Computed values

At the PET-MAD-S 1.6 (machine-learned potential) level, rhombohedral TiNb$_{3}$WC$_{5}$ (#160) shows a compression modulus of 264 GPa.

At the PBE+SOC level, orthorhombic Ta$_{2}$NbGe$_{6}$ (#21) shows an electronic density of states near the Fermi level (within about 0.2 eV) of 0.394 states/eV per atom.

At the HSE06@PBE level, rock-salt magnesia (under biaxial strain of +1.6% in the (111) plane) shows a computed E$_{g}$ (direct) of 5.875 eV. When unstrained MgO (rock salt, Fm-3m) is measured, the band gap is 7.7 eV.

According to PBEsol, trigonal IrCuAl$_{3}$ (#156) has a crystallographic density D$_{x}$ of 7.359 g cm⁻³, a ⟨d$_{NN}$⟩ of 2.478 angstrom, a cell length a of 4.176 angstrom, a c of 5.031 angstrom and an average Ir-site bond length (11 nearest neighbors) of 2.620 angstrom.

At the PBE level, MgPdZn2 (Fm-3m) shows an electronic density of states near the Fermi level (within about 0.2 eV) of 0.278 states/eV per atom and a mean Fermi velocity ⟨v$_{F}$⟩ of 11.81 10⁵ m/s.

According to PBE, trigonal TiTa$_{2}$C$_{3}$ (#164) has an electronic density of states near the Fermi level (within about 0.2 eV) of 0.312 states/eV per atom.

At the PBEsol level, anatase HfO2 (I41/amd) (+1.2% shear strain between [110] and [001]) shows a computed E$_{g}$ (direct) of 4.645 eV. In experiments on unstrained HfO2 (monoclinic, P21/c), the smallest direct gap is 5.61 eV (powder, 300 K, diffuse reflectance).

At the B3LYP level, AuCu7O4 (P2/m) shows a computed E$_{g}$ (direct) of 2.229 eV.